First-principles data

SCAN+rVV10 gives RhPt$_2$ (space group I4/mmm, no. 139) a density of states within about 0.2 eV of the Fermi level of 1.707 states/eV per atom and a mean Fermi velocity of 4.075 10⁵ m/s.
optB88-vdW+SOC predicts that NiMoTi$_2$ (space group Fm$\bar{3}$m, no. 225) has a density of states within about 0.2 eV of the Fermi level of 0.566 states/eV per atom.
r2SCAN meta-GGA predicts that IrCoHf$_2$Zr$_2$Si$_4$ (space group C222, no. 21) has a density of states within about 0.2 eV of the Fermi level of 0.514 states/eV per atom, a spin polarisation near the Fermi level of 6.48 % and a largest spin moment on one atom of 1.467 μB.
DFT-LDA gives Mo$_2$V$_5$ (space group I4/mmm, no. 139) (at 10 gigapascals) a density of states within about 0.2 eV of the Fermi level of 1.132 states/eV per atom.
r2SCAN meta-GGA predicts that CuPt$_2$Hf (space group P4/mmm, no. 123) has a density of states within about 0.2 eV of the Fermi level of 0.572 states/eV per atom, a mean Fermi velocity of 3.837 10⁵ m/s, a Drude plasma energy (mean over directions) of 4.366 eV, a Drude plasma energy (in the basal plane) of 3.305 eV, a Drude plasma energy (along c) of 5.944 eV and a resistivity times mean free path, ρλ (mean over directions) of 12.41 10⁻¹⁶ Ω m².
r2SCAN meta-GGA predicts that ZnHf$_4$P (space group I422, no. 97) has a density of states within about 0.2 eV of the Fermi level of 0.753 states/eV per atom, a Drude plasma energy (mean over directions) of 3.120 eV, a Drude plasma energy (in the basal plane) of 2.846 eV, a Drude plasma energy (along c) of 3.605 eV, a resistivity times mean free path, ρλ (mean over directions) of 15.36 10⁻¹⁶ Ω m² and a resistivity times mean free path, ρλ (in the basal plane) of 17.40 10⁻¹⁶ Ω m².
r2SCAN meta-GGA predicts that Al$_2$CuNiIr$_2$Ti$_2$ (space group P$\bar{4}$m2, no. 115) has a density of states within about 0.2 eV of the Fermi level of 0.716 states/eV per atom.
HSE06 hybrid DFT gives FeB-type HfSi (space group Pnma) (+3.38% shear strain between [010] and [100]) a density of states within about 0.2 eV of the Fermi level of 0.173 states/eV per atom, an energy relative to the unstrained cell of 9.558 meV/atom and a shear stress of 5.323 GPa.
DFT (PBEsol) gives AuPdRhZr (space group Pmmm, no. 47) a density of states within about 0.2 eV of the Fermi level of 0.178 states/eV per atom, a mean Fermi velocity of 3.825 10⁵ m/s, a shear modulus (Hill average) of 96.07 GPa, a Young's modulus (Hill average) of 249.5 GPa, a Poisson's ratio (Hill average) of 0.299 and a longitudinal speed of sound in a polycrystal of 5.080 km/s.
HSE06 hybrid DFT gives AgScMg$_4$ (space group P4/mmm, no. 123) a density of states within about 0.2 eV of the Fermi level of 0.440 states/eV per atom.
DFT (PBEsol) predicts that Co2NiGe3 (space group C2/m) has a density of states within about 0.2 eV of the Fermi level of 0.597 states/eV per atom, a shear modulus (Hill average) of 42.35 GPa, a Young's modulus (Hill average) of 115.9 GPa, a Poisson's ratio (Hill average) of 0.368, a longitudinal speed of sound in a polycrystal of 4.817 km/s and a transverse speed of sound in a polycrystal of 2.199 km/s.
vdW-DF2 predicts that B2 CdY (space group Pm$\bar{3}$m, no. 221) has a density of states within about 0.2 eV of the Fermi level of 1.281 states/eV per atom and a mean Fermi velocity of 2.797 10⁵ m/s.
AM05 gives Ga2AlN2As (space group Imm2) a density of states within about 0.2 eV of the Fermi level of 0.066 states/eV per atom.
LAK predicts that BaPtGe3 (space group I4mm) has a density of states within about 0.2 eV of the Fermi level of 0.353 states/eV per atom.
r2SCAN meta-GGA gives In2Ga2TiN5 (space group R3m) a density of states within about 0.2 eV of the Fermi level of 0.138 states/eV per atom, a spin polarisation near the Fermi level of 13.52 % and a largest spin moment on one atom of 0.438 μB.
HSE06 hybrid DFT predicts that IrPdSi (space group F-43m) has a density of states within about 0.2 eV of the Fermi level of 0.297 states/eV per atom and a mean Fermi velocity of 9.989 10⁵ m/s.
WC gives SnLaAl (space group I4/mmm, no. 139) (remark: doubtful: the average over energy may be far from the value at the Fermi level itself, and can even change the other way) a density of states within about 0.2 eV of the Fermi level of 0.644 states/eV per atom.
r2SCAN meta-GGA gives CuAuBa$_2$ (space group R3m, no. 160) (+1.2% strain applied along the [1$\bar{1}$00] axis) a density of states within about 0.2 eV of the Fermi level of 0.642 states/eV per atom, a mean Fermi velocity of 3.587 10⁵ m/s, an energy relative to the unstrained cell of 0.580 meV/atom and a uniaxial stress, positive in tension of 0.423 GPa.
rev-vdW-DF2 predicts that RuMo$_2$ (space group Cmme, no. 67) (lattice parameters set to Mo$_2$Ag values) has a density of states within about 0.2 eV of the Fermi level of 1.266 states/eV per atom.
HSE06 hybrid DFT predicts that Pt$_7$AgGe$_2$ (space group Cm, no. 8) (remark: doubtful) has a density of states within about 0.2 eV of the Fermi level of 0.389 states/eV per atom.
DFT-LDA predicts that Ni$_4$ZrHfB$_4$ (space group Cmmm, no. 65) has a density of states within about 0.2 eV of the Fermi level of 0.549 states/eV per atom.
vdW-DF-cx predicts that InMgCa (space group P4/nmm, no. 129) (at 2 gigapascals) has a density of states within about 0.2 eV of the Fermi level of 0.435 states/eV per atom.
DFT (PBEsol) gives cubic perovskite FeCaO$_3$ (lattice parameters set to SrFeO$_3$ values) a density of states within about 0.2 eV of the Fermi level of 0.221 states/eV per atom, a spin polarisation near the Fermi level of -31.80 % and a largest spin moment on one atom of 2.746 μB. In the lab, FeCaO3 (Pnma) shows an ordered moment of 3.5 μB (for Fe, the larger of two Fe moments, in a spiral model, at 15 K, by neutron diffraction, on a powder).
SCAN gives Al$_2$GaTi (space group I4/mmm, no. 139) a density of states within about 0.2 eV of the Fermi level of 0.377 states/eV per atom and a mean Fermi velocity of 5.515 10⁵ m/s.